Calculated properties

## CaMoO4 (space group I41/a), (001) surface, 8.3 Å film
HSE results
computed smallest direct gap: 4.872 eV
expt.: bulk CaMoO4 (tetragonal scheelite, I41/a): band gap = 4.5 eV (single crystal, optical absorption)

## arsenopyrite-type RuSbTe, (001) face, 6.1 Å slab
HSE results
remark: doubtful: the gap is so narrow that the bands may be crossed or inverted
computed smallest direct gap: 0.177 eV
expt.: bulk RuSbTe (P21/c): band gap = 0.5 eV

## Si2CGe (space group Pmn2_1, No. 31), (100) face, 10.2 Å slab
GGA-PBEsol results
computed smallest direct gap: 0.690 eV

## CdHgS2 (space group P3m1)
HSE06@PBE results
computed smallest direct gap: 1.050 eV

## HfZrSe4 (space group C2/m), sheet, 2 layers
LDA results
computed smallest direct gap: 0.271 eV

## yttrium bromide (YBr3) (space group C2/m, No. 12)
PBE+D3(BJ) results
computed smallest direct gap: 3.633 eV

## 4H-zinc sulfide (space group P6_3mc, No. 186), (10-10) face, 6.7 Å slab
GGA-PBE results
computed smallest direct gap: 2.142 eV
expt.: bulk ZnS (4H, P63mc): band gap = 3.85 eV

## rock-salt PbTe (space group Fm-3m), (001) surface, 6.4 Å film
TPSS results
remark: doubtful: the k-points may have missed a band edge, or a crossing of bands
computed smallest direct gap: 1.315 eV
expt.: bulk PbTe (rocksalt, Fm-3m): smallest direct gap = 0.32 eV (300 K, direct)

## In5P3As2 (space group Cm)
PBE+D3(BJ) results
remark: doubtful: the gap is so narrow that the bands may be crossed or inverted
computed smallest direct gap: 0.116 eV
expt.: In5P3As2 (alloy, F-43m): band gap = 0.93 eV (film, 4 K, photoluminescence)

## GeSi2N4 (space group P21/m), (010) surface, 6.0 Å film
GLLB-SC results
computed smallest direct gap: 3.298 eV

## Ga2Al3As5 (space group Cm)
LDA results
computed smallest direct gap: 0.821 eV

## wurtzite cadmium selenide
HSE06@PBE results
computed smallest direct gap: 1.450 eV
expt.: band gap = 1.7 eV (bulk)

## Zn5S4Te (space group I-4m2), (100) surface, 3.9 Å film
GGA-PBEsol results
remark: doubtful: the cells may differ in a second way, such as a distortion that only some of them made, so their differences needn't come from the stated change
computed smallest direct gap: 1.771 eV

## SnSi2Ge3 (space group P3m1, No. 156), (11-20) face, H-terminated 8.2 Å slab
GGA-PBE results
computed smallest direct gap: 1.156 eV

## AgO4I (space group I-42m), (110) surface, 14.7 Å film
HSE06@PBE results
computed smallest direct gap: 2.309 eV

## indium sulfide (In2S3) (space group R-3m, No. 166)
PBE+D3(BJ) results
computed smallest direct gap: 0.974 eV
expt.: In2S3 (β, I41/amd): smallest direct gap = 2.0 eV (300 K, optical)

## Ga2PSb (space group Pmn21), (100) surface, 8.3 Å film
LDA results
computed smallest direct gap: 1.537 eV

## Janus SnSSe (space group P3m1), sheet, 3 layers
PBE0@PBE results
computed smallest direct gap: 2.431 eV

## α-cristobalite germanium dioxide (space group P4_12_12, No. 92), (001) face, 9.1 Å slab
HSE06@PBE results
computed smallest direct gap: 3.869 eV
expt.: bulk GeO2 (rutile, P42/mnm): band gap = 4.68 eV

## Ge2Si (space group C2/m, No. 12)
HSE06@PBE results
computed smallest direct gap: 1.371 eV

## NaLi2Sc3N3Cl3 (space group Cm)
GGA-PBEsol results
computed smallest direct gap: 3.519 eV

## rock-salt SrTe (space group Fm-3m), (110) surface, 11.9 Å film
GGA-PBE results
computed smallest direct gap: 1.428 eV
expt.: bulk SrTe (Fm-3m): smallest direct gap = 3.6 eV (optical spectroscopy)

## titanium dioxide (TiO2), (110) surface slab, approximately 10 Å thick
HSE03 results
computed smallest direct gap: 2.647 eV

## chalcopyrite CuGaSe2 (space group I-42d), (110) surface, 4.0 Å film
PBE+D3 results
computed smallest direct gap: 1.675 eV
expt.: bulk CuGaSe2 (I-42d): band gap = 1.69 eV (295 K, E0(A) transition)